| crystal | symmetry | method | remark | result | experiment |
|---|---|---|---|---|---|
| LiMgPdSn-type MnFeCoSi | - | PBE | - | maximum local magnetic moment 2.55 μB; volume magnetization μ0M 1.06 T; modulus of the electron spin polarization P(EF) 100 %; lowest energy among non-FM spin configurations, referenced to FM 72 meV per magnetic atom | ordered moment 2.22 μB (polycrystal, for Mn, 295 K, XMCD sum rules), saturation moment per atom 0.925 μB (quaternary Heusler, Y-type (LiMgPdSn)) |
| CuFeS₂ (copper iron disulfide) | No. 160 | r2SCAN | - | maximum local magnetic moment 3.34 μB; volume magnetization μ0M 0.00 T; lowest energy among non-FM spin configurations, referenced to FM -204 meV per magnetic atom | CuFeS2 (I-42d): ordered moment 3.85 μB (for Fe) |
| GdCd2 | P6/mmm | r2SCAN | - | maximum local magnetic moment 7.36 μB; volume magnetization μ0M 1.22 T; modulus of the electron spin polarization P(EF) 26 %; lowest energy among non-FM spin configurations, referenced to FM 22 meV per magnetic atom | - |
| MoS₂Br₁₂ | No. 12 | r2SCAN+U+rVV10 | the magnetic order is undecided | maximum local magnetic moment 1.60 μB; volume magnetization μ0M 0.00 T; lowest energy among non-FM spin configurations, referenced to FM -1 meV per magnetic atom | - |
| VBr₂ (vanadium dibromide) | No. 149 | r2SCAN+rVV10 | - | maximum local magnetic moment 2.55 μB; lowest energy among non-FM spin configurations, referenced to FM -119 meV per magnetic atom | - |
| NiVO(PO4) | C2/c | r2SCAN | - | maximum local magnetic moment 1.68 μB; volume magnetization μ0M 0.54 T; lowest energy among non-FM spin configurations, referenced to FM 1.1 meV per magnetic atom | - |
| LiNi(SO₄)(OH) | No. 2 | r2SCAN+U | - | maximum local magnetic moment 1.72 μB; volume magnetization μ0M 0.00 T; lowest energy among non-FM spin configurations, referenced to FM -5 meV per magnetic atom | - |
| yttrium manganese iron oxide Y₂MnFeO₆ | No. 14 | r2SCAN | - | maximum local magnetic moment 3.83 μB; volume magnetization μ0M 0.42 T; lowest energy among non-FM spin configurations, referenced to FM -106 meV per magnetic atom | - |
| chromium titanium nitride CrTi₃N₄ | No. 221 | PBE | - | maximum local magnetic moment 2.02 μB; volume magnetization μ0M 0.35 T; modulus of the electron spin polarization P(EF) 4 %; lowest energy among non-FM spin configurations, referenced to FM 79 meV per magnetic atom | - |
| manganese chloride Mn₃Cl₂ | No. 166 | r2SCAN+rVV10 | - | maximum local magnetic moment 4.12 μB; volume magnetization μ0M 0.60 T; modulus of the electron spin polarization P(EF) 97 %; lowest energy among non-FM spin configurations, referenced to FM -270 meV per magnetic atom | - |
| K2Mn2Fe8TiO17 | R-3m | r2SCAN+U | - | maximum local magnetic moment 3.96 μB; volume magnetization μ0M 0.00 T; lowest energy among non-FM spin configurations, referenced to FM -187 meV per magnetic atom | - |
| Pd₂TeO₆ | No. 149 | r2SCAN | - | maximum local magnetic moment 1.24 μB; volume magnetization μ0M 0.00 T; lowest energy among non-FM spin configurations, referenced to FM -50.8 meV per magnetic atom | - |
| lithium manganese aluminum fluoride LiMnAlF₇ | No. 9 | r2SCAN+U | the magnetic order is undecided | maximum local magnetic moment 3.27 μB; volume magnetization μ0M 0.44 T; lowest energy among non-FM spin configurations, referenced to FM 0.0 meV per magnetic atom | - |
| CuBr2 | C2/m | r2SCAN+rVV10 | - | maximum local magnetic moment 0.47 μB; volume magnetization μ0M 0.00 T; lowest energy among non-FM spin configurations, referenced to FM -27 meV per magnetic atom | ordered moment 0.39 μB (for Cu, at 1.8 K, by neutron diffraction, on a powder) |
| FeGa intermetallic | No. 123 | r2SCAN | - | maximum local magnetic moment 2.60 μB; volume magnetization μ0M 0.00 T; modulus of the electron spin polarization P(EF) 0.0 %; lowest energy among non-FM spin configurations, referenced to FM -158.4 meV per magnetic atom | - |
| Cr₂O₅ (dichromium pentoxide) | No. 12 | r2SCAN+U | - | maximum local magnetic moment 0.74 μB; volume magnetization μ0M 0.00 T; lowest energy among non-FM spin configurations, referenced to FM -92 meV per magnetic atom | - |